DFT results

AlCaN3Si (Cc, no. 9)
functional: BLYP
average volume per atom: 12.1 A^3/atom

Rh3Th7 (P6_3mc, no. 186)
functional: PBEsol
average volume per atom: 26.1 A^3/atom
experiment: volume 27.40 Å³/atom (diffraction)

jamesonite FePb4S14Sb6
functional: B3LYP
remark: it relaxed far from the starting structure
average volume per atom: 28.1 A^3/atom
experiment: volume 23.81 Å³/atom (diffraction)

hcp Zn
functional: BLYP
remark: it relaxed far from the starting structure
average volume per atom: 18.1 A^3/atom
experiment: volume 15.21 Å³/atom (diffraction)

spessartine (Al2Mn3O12Si3)
functional: r²SCAN+U
average volume per atom: 9.8 A^3/atom
experiment: volume 9.78 Å³/atom (156 K, diffraction)

CaMgSi (Pnma, no. 62)
functional: r2SCAN
average volume per atom: 22.8 A^3/atom
experiment: volume 22.68 Å³/atom (100 K, diffraction)

NaYbP2S6 (P-1)
functional: r²SCAN+rVV10
average volume per atom: 21.9 A^3/atom

orthorhombic FeO3Y (Pnma, no. 62)
functional: BEEF-vdW
average volume per atom: 11.6 A^3/atom
experiment: volume 11.19 Å³/atom (diffraction)

Ni3S4 (Fd-3m, no. 227)
functional: LAK
average volume per atom: 16.4 A^3/atom
experiment: volume 15.10 Å³/atom (diffraction)

Au2Nb (P6/mmm, no. 191)
functional: PBE0
average volume per atom: 17.1 A^3/atom
experiment: volume 16.69 Å³/atom (diffraction)

ZrGeTe4 (Cmc21)
functional: r²SCAN+D3
average volume per atom: 29.9 A^3/atom
experiment: volume 29.04 Å³/atom (150 K, diffraction)

PbPd3 (Pm-3m, no. 221)
functional: BEEF-vdW
average volume per atom: 17.9 A^3/atom
experiment: volume 16.16 Å³/atom (diffraction)

K3SmGa3B12S12I (P6322)
functional: PBEsol
average volume per atom: 20.7 A^3/atom
experiment: volume 21.05 Å³/atom (293 K, diffraction)

CaCl2-type Br2Ca
functional: rVV10
average volume per atom: 32.6 A^3/atom
experiment: volume 32.74 Å³/atom (diffraction)

hexagonal Mn5Si3
functional: LDA
average volume per atom: 10.6 A^3/atom
experiment: volume 12.44 Å³/atom (diffraction)

zinc-blende CdSe (F-43m, no. 216)
functional: rev-vdW-DF2
average volume per atom: 29.0 A^3/atom
experiment: CdSe (P63mc): volume 28.05 Å³/atom (diffraction)

KAg2PS4 (I-42m)
functional: r²SCAN+D4
average volume per atom: 22.2 A^3/atom
experiment: volume 22.56 Å³/atom (diffraction)

Bi2WO6 (Pca21)
functional: r²SCANh
average volume per atom: 13.8 A^3/atom
experiment: volume 13.53 Å³/atom (296 K, diffraction)

K3B6O10Cl (R3m)
functional: SCAN
average volume per atom: 12.8 A^3/atom
experiment: volume 12.91 Å³/atom (293 K, diffraction)

Heusler Pd2ZrAl (Fm-3m)
functional: HSE06
average volume per atom: 16.5 A^3/atom

BiNbO4 (Pnna)
functional: r²SCAN+D4
average volume per atom: 13.8 A^3/atom
experiment: volume 13.83 Å³/atom (diffraction)

cubic Lu2O3
functional: r2SCAN
average volume per atom: 13.9 A^3/atom
experiment: volume 14.04 Å³/atom (diffraction)

B2 CoAl (Pm-3m)
functional: rVV10
average volume per atom: 11.7 A^3/atom

rock-salt BaO (Fm-3m, no. 225)
functional: PBEsol
average volume per atom: 20.7 A^3/atom